Computed values

formula; space group; case; theory; remark; result; experiment
orthorhombic Zn2NBr(1 0 0) surface; Pna21, #33; d_slab = 9.3 Å; HISS+SOC; -; calculated smallest direct gap 3.465 eV; bulk Zn2NBr (Pna21): band gap = 3.28 eV
rhombohedral SnS2; R-3m, #166; ultrathin sheet, 2L; PBEsol+D3(BJ); -; calculated smallest direct gap 1.740 eV; bulk SnS2 (CdI2 type (C6), P-3m1): smallest direct gap = 2.88 eV (direct transition, optical absorption)
tetragonal ordered Zr0.5Ti0.5O2(1 0 0) surface; P-421m, #113; d_slab = 9.4 Å; HSE12; -; calculated smallest direct gap 5.125 eV; bulk Zr0.5Ti0.5O2 (alloy, Pbcn): band gap = 3.65 eV (diffuse reflectance at room temperature)
monoclinic ZrCu2S3; P21/m, #11; ultrathin sheet, 1L; HISS; -; calculated smallest direct gap 1.958 eV; -
PbS2; -; (010) film, about 10 Å thick; DFT (PBEsol); -; calculated smallest direct gap 0.627 eV; -
triclinic ThCs2H2S4(1 1 0) surface; P-1, #2; d_slab = 9.8 Å; optPBE-vdW; -; calculated smallest direct gap 2.475 eV; -
Ba2V2O7; C2/m; -; HSE12s; -; "calculated smallest direct gap 5.433 eV; hole mass (harmonic mean over directions) 2.750 m_e"; Ba2V2O7 (P-1): band gap = 3.09 eV (powder, UV-visible absorption edge)
monoclinic PdTeI2; P21/m, #11; ultrathin sheet, 2L; HSE06+D3(BJ); -; calculated smallest direct gap 0.864 eV; -
ScTlGeCl6; P312; (11-20) surface, 6.7 Å film; HSE06 hybrid DFT; -; calculated smallest direct gap 4.683 eV; -
monoclinic ZnSnS2; Cm, #8; -; GW (G0W0 from PBE); -; calculated smallest direct gap 2.519 eV; -
CdHg2Te3; I-4m2; (100) surface, 9.2 Å film; r2SCAN meta-GGA; -; calculated smallest direct gap 1.104 eV; -
monoclinic ZrHfS3Te; Pm, #6; -; HSE06+D3; -; calculated smallest direct gap 0.694 eV; -
CdHg3Te4; R3m; (11-20) surface, 4.6 Å film; HSE06 hybrid DFT; -; calculated smallest direct gap 2.108 eV; -
tetragonal TlAgI2; I4/mcm, #140; -; TM; -; calculated smallest direct gap 1.688 eV; -
half-Heusler NiScSb(1 1 0) surface; F-43m, #216; d_slab = 6.4 Å; HSE06 hybrid DFT; doubtful: the run may have ended in a false, metastable or unconverged electronic or spin state; calculated smallest direct gap 0.264 eV; -
orthorhombic AgSbS; Pnma, #62; -; HSE12s+SOC; -; calculated smallest direct gap 0.937 eV; -
tetragonal SnCs2Br4I2(1 0 0) surface; I4/mmm, #139; d_slab = 11.9 Å; HISS; -; calculated smallest direct gap 2.552 eV; SnCs2Br4I2 (alloy, Fm-3m): band gap = 1.63 eV (film, from diffuse reflectance spectra)
tetragonal CdCsAs(1 0 0) surface; P4/nmm, #129; d_slab = 9.2 Å; HSE06 hybrid DFT; -; calculated smallest direct gap 0.927 eV; -
tetragonal CdAg2SiS4(1 0 0) surface; I-42m, #121; d_slab = 8.3 Å; r2SCAN meta-GGA; -; calculated smallest direct gap 0.687 eV; bulk CdAg2SiS4 (Pmn21): band gap = 2.56 eV (powder, diffuse reflectance)
orthorhombic HgCu2GeS2Te2(1 1 0) surface; Fmm2, #42; d_slab = 8.7 Å; SG4; doubtful: the gap is so narrow that the bands may be crossed or inverted; calculated smallest direct gap 0.261 eV; -
In3As2Sb; Cmc21; -; HISS+SOC; -; calculated smallest direct gap 0.248 eV; -
monoclinic Sn3MgO4; C2/m, #12; ultrathin sheet, 2L; r2SCAN+D3(BJ); -; calculated smallest direct gap 1.842 eV; -
rhombohedral KN3(11-20) surface; R-3m, #166; d_slab = 4.1 Å; HSE06 hybrid DFT; -; calculated smallest direct gap 5.085 eV; -
TeO3; C2/m; sheet, 3 layers; rVV10; -; calculated smallest direct gap 2.077 eV; -
ramsdellite TiO2(1 0 0) surface; Pnma, #62; d_slab = 9.4 Å; HSE06 hybrid DFT; -; calculated smallest direct gap 4.523 eV; bulk TiO2 (anatase, I41/amd): smallest direct gap = 3.5 eV
Cd5S3Te2; Imm2; (100) surface, 4.3 Å film; HISS; -; calculated smallest direct gap 3.311 eV; -
ZrGe2O6; -; (10-11) slab, thickness t ≈ 12 Å (ordered-cell indices), Se substitution at the outermost O sites; HSE06 hybrid DFT; -; calculated smallest direct gap 3.563 eV; -
Ga5P4Sb; Cm; -; HSE12; -; calculated smallest direct gap 1.819 eV; -
cubic GaOsNbMg; F-43m, #216; -; MS1; -; calculated smallest direct gap 0.893 eV; -
monoclinic ordered Mg0.25Zn0.75S(0 1 0) surface; Cm, #8; d_slab = 9.6 Å; HISS; -; calculated smallest direct gap 4.376 eV; Mg0.25Zn0.75S (alloy, P63mc): band gap = 3.95 eV (film, 300 K, optical transmission)
MgBi2O6; P42/mnm; (001) surface, 14.7 Å film; GW (G0W0 from r2SCAN); -; calculated smallest direct gap 1.928 eV; MgBi2O6 (P42/mnm): band gap = 1.8 eV (approximate, n-type conducting)
monoclinic ordered RbCl0.8I0.2(1 0 0) surface; C2/m, #12; d_slab = 6.8 Å; r2SCAN meta-GGA; -; calculated smallest direct gap 3.883 eV; -